First-principles data

MACE-MPA-0 (machine-learned potential) predicts that Fe2Pd4CuPt (No. 65) (pressurized to 12 GPa) has a lowest ω_opt(Γ) (< 0 if imaginary) of 54.44 cm^-1.
DFT (r2SCAN) predicts that ordered ZnS0.75Te0.25 (No. 156) has a ΔEf of -0.83 eV atom⁻¹.
DFT-PBEsol predicts that Sr2Pt3Sn (No. 166) (remark: without LO-TO splitting) has an ω_max(Γ) of 202 cm^-1.
DFT-PBEsol predicts that Mg3Au2In (No. 123) has a ρλ figure of merit for c-axis transport of 10.39 10⁻¹⁶ Ω m².
DFT (r2SCAN) predicts that Hg3S2Se (No. 31) has a density of 7.591 g cm⁻³, a mean nearest-neighbor separation of 2.580 Å, a lattice constant a of 4.246 Å, a length of lattice vector b of 12.77 Å, a lattice constant c of 6.013 Å and an average distance from the Hg site to its 4 nearest neighbors of 2.605 Å.
DFT (r2SCAN) gives Pb3CdSSe3 (No. 8) a lowest ω_opt(Γ) (< 0 if imaginary) of 43.57 cm^-1.
rVV10 predicts that CdSnO3 (No. 12) has a V/N of 14.2 A^3/atom.
hybrid DFT (HSE06) gives Ca2PdInN (No. 123) an elastic constant C33 of 126.7 GPa, an elastic constant C44 of 45.40 GPa, a Poisson's ratio (Hill) of 0.259, a longitudinal sound velocity vl (polycrystalline) of 4.862 km/s, a transverse acoustic velocity vT in polycrystalline form of 2.772 km/s and an elastic Debye temperature θD of 338.2 K.
rev-vdW-DF2 gives TiSeTe (P-3m1) a V/N of 24.6 A^3/atom.
PET-OMAD-S (machine-learned potential) predicts that KAuO2 (No. 63) (+0.75% biaxial strain parallel to (001)) has a V/N of 19.4 A^3/atom. Experiment gives unstrained KAuO2 (Pmmm) a volume of 15.75 Å³/atom (diffraction).
WC gives Ba2AuAs (No. 225) (remark: without LO-TO splitting) an ω_max(Γ) of 118 cm^-1.
SevenNet-l3i5 (machine-learned potential) gives BiSO3F (No. 11) (remark: without LO-TO splitting) an ω_max(Γ) of 873 cm^-1.
DFT-PBEsol predicts that CdTi2Mo (No. 123) has an in-plane ρλ product of 11.48 10⁻¹⁶ Ω m², a ρλ figure of merit for c-axis transport of 12.48 10⁻¹⁶ Ω m², a Poisson's ratio (Hill) of 0.356, a longitudinal sound velocity vl (polycrystalline) of 4.958 km/s, a transverse acoustic velocity vT in polycrystalline form of 2.342 km/s and an elastic Debye temperature θD of 306.6 K.
optB88-vdW predicts that Al5Y (No. 123) (remark: doubtful) has a density of states within about 0.2 eV of the Fermi energy of 0.472 states/eV per atom.
SCAN+rVV10 predicts that YLu3Ni4Sb4 (No. 215) (remark: doubtful: it includes the strain energy of another functional's geometry) has a mixing energy relative to YNiSb and LuNiSb in the F-43m structure of 3.552 meV atom⁻¹.
PET-OMAD-S (machine-learned potential) predicts that RbMgAuS2 (No. 67) has a lowest ω_opt(Γ) (< 0 if imaginary) of 20.83 cm^-1.
RS-DDH gives Cs2Be2Br5Cl (No. 8) a calculated band gap Eg of 7.62 eV.
PET-OMat-S (machine-learned potential) predicts that ordered NiSn1.25Ge0.75 (No. 215) (+2.4% axial strain along [001] at fixed cross-section) (remark: without LO-TO splitting) has an ω_max(Γ) of 194 cm^-1.
DFT-PBEsol gives Mg2ZnCdTe4 (Pm) (+2.4% biaxial strain in the (001) plane, other dimensions held) a lowest ω_opt(Γ) (< 0 if imaginary) of 35.45 cm^-1.
SevenNet-0 (machine-learned potential) predicts that MgYIr2In2 (P-3m1) (remark: doubtful: it relaxed to a cell whose proportions differ from the given one's by over 8%) has a lowest ω_opt(Γ) (< 0 if imaginary) of 49.82 cm^-1.
DFT-PBEsol gives RbInSbH (No. 156) a hole effective mass (harmonic mean over directions) of 0.128 m₀, a modulus of rigidity (Hill average) of 14.08 GPa, a Young's modulus (Voigt–Reuss–Hill average) of 34.95 GPa, an elastic constant C11 of 60.68 GPa and an elastic constant C12 of 19.72 GPa.
HSE12s predicts that TiPtHg (P4/nmm) has a density of states within about 0.2 eV of the Fermi energy of 0.513 states/eV per atom.
DFT-PBEsol predicts that Y2Zr2GeSi (No. 99) has a ρλ figure of merit for c-axis transport of 28.48 10⁻¹⁶ Ω m², a Poisson's ratio (Hill) of 0.278, a longitudinal sound velocity vl (polycrystalline) of 5.126 km/s, a transverse acoustic velocity vT in polycrystalline form of 2.842 km/s and an elastic Debye temperature θD of 335.5 K.
DFT (r2SCAN) predicts that Ca4CuAu3Ga2 (Cm) has an average distance between Cu and its 10 nearest neighbours of 2.939 Å and an average distance between Au and its 10 nearest neighbours of 2.979 Å.